Crystal & Space group & Theory & Result & observed \\
\hline
Pb$_{2}$ZrSnO$_{6}$ & P4mm & PBE0 & computed energy band gap 4.2 eV & - \\
C & R-3m & rev-vdW-DF2 & atomic volume 9 A^3/atom & C (Fd-3m): volume = 5.67 Å³/atom (diffraction) \\